Calculated properties

At the GGA-PBE level, Ba2SrPBi (P4/mmm, No. 123) shows a formation energy of -1.0 eV per atom.
According to GGA-PBEsol, AlGa5P3As3 (Pmm2, No. 25) (+2% [001] uniaxial strain) (remark: doubtful) has an electron effective mass of 0.16 electron masses.
At the r²SCAN level, Sr2FeBiO6 (I4/mmm) shows a largest spin moment on one atom of 3.940 μB.
At the MACE-MPA-0 (machine-learned potential) level, Fe2BiLaO6 (R3, No. 146) shows a lowest optical phonon at the zone centre (negative if imaginary) of 87.84 cm⁻¹.
At the LAK level, gamma′-GaNi3 shows a volume of 12 Å³ per atom.
According to GGA-PBE, AlGa2As3 (P3m1, No. 156) (biaxially strained by +0.8% in the (0001) plane) has a theoretical band gap of 0.4 eV.
According to optB86b-vdW, NbTi3O8 (P63mc) (remark: doubtful: it includes the strain energy of another functional's geometry) has a formation energy of -3.0 eV per atom.
According to PET-MAD-S 1.6 (machine-learned potential), tantalum dioxyfluoride (TaO2F) (P4/mmm, No. 123) (-3.6% [001] uniaxial strain, lateral dimensions fixed) has an energy relative to the unstrained cell of 23.59 meV/atom and a uniaxial stress, positive in tension of -14.96 GPa.
According to GGA-PBE, Pt2PbS2Te (P-4m2, No. 115) (+1.6% biaxial strain in (100), no Poisson relaxation) has an energy relative to the unstrained cell of 4.445 meV/atom and a mean in-plane stress, positive in tension of 1.726 GPa.
According to PBE+D3(BJ), LaLuTe6 (Amm2, No. 38) (+2.4% [100] uniaxial strain) has a density of states within about 0.2 eV of the Fermi level of 0.259 states/eV per atom, an energy relative to the unstrained cell of 2.123 meV/atom and a uniaxial stress, positive in tension of 1.110 GPa.
At the PET-MAD-S 1.6 (machine-learned potential) level, GeSiO4 (C2, No. 5) (biaxially strained by -2% in the (001) plane) shows a volume of 15 Å³ per atom.
According to GGA-PBEsol, TiPbSr2O6 (P4/mmm, No. 123) has a formation energy of -2.4 eV per atom.
According to MACE-MPA-0+D3(BJ) (machine-learned potential), Ti2AlCuO6 (R3, No. 146) (-3% [1-100] uniaxial strain, lateral dimensions fixed) (remark: without LO-TO splitting) has a highest zone-center phonon of 731 cm⁻¹.
According to r²SCAN, WNbCN (P3m1, No. 156) (+2.25% biaxial strain in (0001), no Poisson relaxation) has a density of states within about 0.2 eV of the Fermi level of 0.123 states/eV per atom.
At the PET-OMat-S (machine-learned potential) level, h-Al2Ti (+2.25% [001] uniaxial strain) shows a volume of 16 Å³ per atom. As measured, unstrained Al2Ti (Cmmm) has a volume of 16.09 Å³/atom (diffraction).
According to PBE+D3(BJ), SbAsP2 (P1, No. 1) has a lowest optical phonon at the zone centre (negative if imaginary) of 88.14 cm⁻¹.
At the GGA-PBEsol level, HfSi2 (Fm-3m) shows a formation energy of 0.2 eV per atom.
At the AM05 level, LaYO3 (P3m1) shows a formation energy of -3.4 eV per atom.
At the r²SCAN level, InBa2SbO6 (P4/mmm, No. 123) shows an elastic constant C33 of 224.8 GPa, an elastic constant C44 of 76.82 GPa, a Poisson's ratio (Hill average) of 0.246, a longitudinal speed of sound in a polycrystal of 6.027 km/s, a transverse speed of sound in a polycrystal of 3.499 km/s and an elastic Debye temperature of 474.3 K.
At the GGA-PBE level, Fe2EuPAs (I4mm, No. 107) (-2.4% [100] uniaxial strain) shows a magnetic moment of 1.4 μB per atom.
At the GGA-PBE level, Cd2RbCsF6 (Fm-3m, No. 225) (+2% [111] uniaxial strain, lateral dimensions fixed) shows a mean distance to the nearest neighbour of 2.466 Å, a shortest distance from F to its first shell of neighbours of 2.282 Å and a longest distance from F to its first shell of neighbours of 2.282 Å.
At the GGA-PBEsol level, Nb2Hf2CN3 (Pm, No. 6) shows a volume of 11 Å³ per atom.
At the DFT-LDA level, HfSSe (P2_1/m, No. 11) shows a volume of 22 Å³ per atom.
According to MACE-MPA-0+D3(BJ) (machine-learned potential), hexagonal zinc(II) selenide (remark: without LO-TO splitting) has a highest zone-center phonon of 212 cm⁻¹. When ZnSe (zinc blende, F-43m) is measured, the highest zone-centre phonon is 205 cm⁻¹ (powder, 300 K, Raman scattering).
According to GGA-PBEsol, a sheet of TiOCl (-2.4% biaxial strain in its plane) has a density of states within about 0.2 eV of the Fermi level of 0.465 states/eV per atom, an energy relative to the unstrained cell of 13.09 meV/atom and a mean in-plane stress, positive in tension of -3.931 N/m.
At the GGA-PBEsol level, ZrHfGe2O8 (I-4, No. 82) (biaxially strained by +0.75% in the (100) plane) shows a lattice constant c of 10.59 Å, a density of 7.199 g/cm³, a mean distance to the nearest neighbour of 1.841 Å, a shortest distance from O to its first shell of neighbours of 1.782 Å, a longest distance from O to its first shell of neighbours of 1.785 Å and a strain normal to the (100) plane of -0.587 %.
At the AM05 level, V2CuAuSe4 (P-6m2, No. 187) (remark: doubtful: it includes the strain energy of another functional's geometry) shows a formation energy of -0.4 eV per atom.
At the PBE0 level, Mg2Pb2Se3Te (P3m1) shows a theoretical band gap of 2.7 eV.
According to SCAN, Ge3Si8C (Cm, No. 8) (remark: doubtful: it includes the strain energy of another functional's geometry) has a formation energy of 0.3 eV per atom.
According to DFT-LDA, NiCoFe (P2/m, No. 10) has a density of states within about 0.2 eV of the Fermi level of 0.902 states/eV per atom, a spin polarisation near the Fermi level of -58.39 % and a largest spin moment on one atom of 2.540 μB.
According to r²SCAN, Sc3InB2N6 (C2) has a volume of 13 Å³ per atom.
According to MACE-MPA-0 (machine-learned potential), Pb2SiC (Cm) has a volume of 23 Å³ per atom.